First-principles data

* SnSi₄C₅ (P3m1), under biaxial strain of -0.75% in the (0001) plane: DFT-PBEsol lattice constant a 3.155 Å, lattice constant c 13.09 Å, density 4.283 g/cm³, mean distance to the nearest neighbour 1.901 Å, shortest distance from Sn to its first shell of neighbours 2.045 Å, longest distance from Sn to its first shell of neighbours 2.185 Å
* Sn₂S₃O₁₂ (R-3), under biaxial strain of -3% in the (0001) plane: rev-vdW-DF2 (remark: doubtful) mean electron effective mass 2.98 m_e
* MgCdCu4Si2Se8 (Pm), -1% biaxial strain in the (001) plane: DFT-PBEsol longest distance from Cd to its first shell of neighbours 2.649 Å, strain normal to the (001) plane 1.020 %
* K₂MnPI (Ima2): DFT-PBE (remark: not the ground state) longest distance from P to its first shell of neighbours 2.365 Å
* WSSe, freestanding sheet, uniaxial strain of +3% in the sheet plane, transverse to the shortest primitive vector: GFN1-xTB (tight binding) mean electron effective mass 0.42 m_e
* GeO₂ (germanium oxide) (C2/c), under biaxial strain of +0.5% in the (001) plane: DFT-PBEsol energy relative to the unstrained cell 0.007 meV/atom, mean in-plane stress, positive in tension 0.342 GPa
* NbZrCN (P4/mmm): PET-OMAD-S (machine-learned potential) volume 11.4 Å³/atom
* LaScAl2O6 (Imm2): DFT-r2SCAN volume 10.3 Å³/atom
* zincblende SnGe: PW91 (remark: doubtful) density of states within about 0.2 eV of the Fermi level 0.041 states/eV per atom
* ZrSiC2 (P63mc): DFT-PBE lowest optical phonon at the zone centre (negative if imaginary) 46.44 cm⁻¹
* lead mercury sulfide (PbHgS₂) (P-6m2): rVV10 density 5.937 g/cm³, mean distance to the nearest neighbour 2.624 Å, lattice constant a 4.223 Å, lattice constant c 17.09 Å, mean distance from the Hg site to its 3 nearest neighbours 2.485 Å
* NaP (sodium monophosphide) (P4/mmm): DFT-PBEsol volume 17.1 Å³/atom; vs lab value: NaP (P212121): volume = 21.60 Å³/atom (diffraction)